Computed values

Task: estimate the PET-OMat-S (machine-learned potential) result for CaAl2Si2-type BaCd<sub>2</sub>As<sub>2</sub> (at 2 GPa).
Answer: mean lattice thermal conductivity at 300 K 3.116 W/(m K), lattice thermal conductivity across the c axis at 300 K 3.416 W/(m K), lattice thermal conductivity along the c axis at 300 K 2.515 W/(m K) and mean lattice thermal conductivity at 300 K with a single isotope of each element 3.141 W/(m K)
As measured, BaCd2As2 (P-3m1) at ambient pressure has a thermal conductivity of 2.83 W/(m K) (polycrystal, 295 K, laser flash) and a thermal conductivity of 2.8 W/(m K) (polycrystal, 300 K, less the electrons' part).